[r2SCAN meta-GGA] Sr2CaAs2O8 (R-3m): directionally averaged hole effective mass (harmonic mean) = 2.468 m_e, Voigt–Reuss–Hill shear modulus = 43.87 GPa, modulus of elasticity (Hill average) = 114.4 GPa, elastic constant C11 = 149.4 GPa, elastic constant C12 = 56.03 GPa, elastic constant C13 = 63.20 GPa
[r2SCAN+SOC] MgY3Ir3Zn2(010) slab (Amm2, orthorhombic), 6.1 Å slab (remark: doubtful: it includes the strain energy of another functional's geometry): surface energy per unit area = 1.55 J/m^2
[HSE12s] ZrSnSe4, sheet: density of states within about 0.4 eV of the Fermi energy = 0.085 states/eV per atom
[HSE06 hybrid DFT] YNi2Ga (R-3m), (10-10) surface, 11.8 Å film: calculated band-gap energy = 0.00 eV
[r2SCAN meta-GGA] Mg2ZrRh(100) slab (I4/mmm, tetragonal), 6.4 Å slab: surface energy per unit area = 1.31 J/m^2
[DFT (PBEsol)] ordered Sn0.5Ge1.5C (P3m1, trigonal): B0 = 100 GPa
[DFT-LDA] Sc3Cu4Si4 (C2/m, monoclinic), Pb at the Si position (3-fold site), 1/12 substitution (remark: doubtful: it includes the strain energy of another functional's geometry): substitution energy E_sub = 1.54 eV
[rev-vdW-DF2] Pt5Al (P-62m, hexagonal): density of states within about 0.2 eV of the Fermi energy = 0.956 states/eV per atom
[PBEsol+DMFT] hexagonal FeGe(10-11) slab, 4.8 Å slab: calculated band-gap energy = 0.00 eV; vs expt.: bulk FeGe (hexagonal kagome (CoSn type), P6/mmm): band gap = 0 eV (metallic, no gap)
[BEEF-vdW] YZrZn2(110) slab (Fm-3m, cubic), 7.2 Å slab: density of states within about 0.2 eV of the Fermi energy = 1.102 states/eV per atom
[vdW-DF-C09] Ir5Co9 (P3m1, trigonal): density of states within about 0.4 eV of the Fermi energy = 1.272 states/eV per atom, spin polarization near EF = -3.95 %, largest local magnetic moment (spin contribution) = 1.620 Bohr magnetons
[PET-OMat-S (machine-learned potential)] LaNiSb (P63/mmc), Si substituting for Sb, 1 in 8: substitution energy E_sub = 0.56 eV
[r2SCAN meta-GGA] Ti2Ni2Al (P4/mbm, tetragonal): cell length a = 6.747 angstrom, c = 3.028 angstrom, density ρ = 5.785 g/cm^3, mean NN distance = 2.489 angstrom, shortest interatomic contact = 2.449 angstrom
[DFT (PBEsol)] RbGaPH (P3m1), (11-20) surface, 5.9 Å film: E_vac − E_CBM = 2.40 eV
[r2SCAN meta-GGA] Cd4TeS2Se (Cm, monoclinic): cell volume per atom = 28.6 Å³ per atom
[DFT (PBEsol)] Sc5Sb4Se (I4/m, tetragonal): cell volume per atom = 23.5 Å³ per atom